First-principles data

ordered CaSnSe$_{1.5}$Te$_{1.5}$ in Cm, No. 8 by MACE-MPA-0 (machine-learned potential) (remark: doubtful: it relaxed to a cell whose proportions differ from the given one's by over 8%) → E$_{form}$ -0.79 eV per atom
Hg$_2$CrO$_4$ in I4/mmm, No. 139 by GGA-PBE → D(E) averaged from about 0.2 eV below to about 0.2 eV above E$_F$ 0.332 states/eV per atom, spin polarization around the Fermi energy 21.63 %, max. atomic spin moment m$_s$ 0.845 Bohr magnetons
Pb$_2$Si$_3$CGe$_4$ in R3m, No. 160, at 4.5 GPa by GGA-PBEsol → atomic volume 21.0 Å³ per atom
Mn$_2$Ni$_4$AuSi in R-3m, No. 166 by optB88-vdW (remark: doubtful: it includes the strain energy of another functional's geometry) → E$_{form}$ -0.16 eV per atom
BaFCl in P4/nmm, No. 129, on the lattice of SrFCl by r²SCAN (remark: without LO-TO splitting) → ω$_{max}$(Γ) 344 1/cm
Al8Te3Se2S3 in P4mm by GGA-PBE → E$_{form}$ -0.20 eV per atom
Bi$_2$O$_3$ in P-3m1, No. 164 by r²SCAN → atomic volume 15.3 Å³ per atom; vs experimental value: Bi2O3 (P-421c): volume 16.91 Å³/atom (diffraction)
ordered Hf$_{0.5}$Zr$_{0.5}$S$_2$ in Pc, No. 7 by TPSS → calculated electronic band gap 1.05 eV
cubic diamond (C) by PBE+D4 → calculated electronic band gap 4.16 eV; vs experimental value: band gap 5.5 eV (diamond, 300 K)
WS$_2$, free-standing 2D crystal, +1% biaxial strain in its plane by GFN1-xTB (tight binding) → energy difference ΔE with respect to the unstrained lattice 2.542 meV/atom, average in-plane stress σ$_{2D}$ (+ tensile, − compressive) 1.342 N/m
TiMoN in I-4m2, No. 119, +0.8% biaxial strain in the (001) plane by r²SCAN → atomic volume 12.0 Å³ per atom
PtPdSi2 in Pmn21 by GGA-PBEsol → atomic volume 14.7 Å³ per atom